When CaAgAs [P-62m] (-0.8% biaxial strain in the (0001) plane) is calculated with PBE+D3(BJ), the softest optical mode frequency at q = 0 (negative if unstable) is 82.36 cm-1.
When KYZn6P5 [I4mm] is calculated with SevenNet-0 (machine-learned potential), the softest optical mode frequency at q = 0 (negative if unstable) is -52.26 cm-1.
When Ca2PbP2 [P-4m2] is calculated with PBE, the softest optical mode frequency at q = 0 (negative if unstable) is 78.87 cm-1.
We ran CHGNet 0.3.0 (machine-learned potential) on InGaPSb [Pmm2] ((001) plane strained biaxially by +2%) (remark: doubtful: it relaxed to a cell whose proportions differ from the given one's by over 8%) and found that its softest optical mode frequency at q = 0 (negative if unstable) is 43.59 cm-1.
In the lab, unstrained LiGaO2 (Pna21) shows an electronic permittivity of 3.05 (along a) and a refractive index of 1.7768 (single crystal, at 500 nm, middle principal value). We ran PBEsol on α-lithium gallium oxide ([11-20] axis strained uniaxially by -1.2%) and found that its softest optical mode frequency at q = 0 (negative if unstable) is 205.0 cm-1, its direction-averaged optical dielectric constant is 3.723 and its direction-averaged n(0) is 1.929.
We ran SevenNet-l3i5+D3(BJ) (machine-learned potential) on Cd3Zn4S4Se3 [R3m] and found that its softest optical mode frequency at q = 0 (negative if unstable) is 16.89 cm-1.
We ran PBEsol on Sc2CS [P3m1] and found that its softest optical mode frequency at q = 0 (negative if unstable) is 86.26 cm-1.
We ran MACE-MPA-0 (machine-learned potential) on NbRhCoAg [Pmmm] and found that its softest optical mode frequency at q = 0 (negative if unstable) is 63.45 cm-1.
We ran SevenNet-0 (machine-learned potential) on MnFeNi [P3m1] and found that its softest optical mode frequency at q = 0 (negative if unstable) is 127.8 cm-1.
We ran EAM (force field) on ordered W0.5Mo0.5 [Cmmm] ((010) plane strained biaxially by +1.5%) and found that its softest optical mode frequency at q = 0 (negative if unstable) is 140.2 cm-1.
When hafnium disilicide [Fddd] is calculated with PET-MAD-S 1.6 (machine-learned potential), the softest optical mode frequency at q = 0 (negative if unstable) is 127.7 cm-1.
We ran MACE-MPA-0 (machine-learned potential) on In2CN [R-3m] and found that its softest optical mode frequency at q = 0 (negative if unstable) is 45.55 cm-1.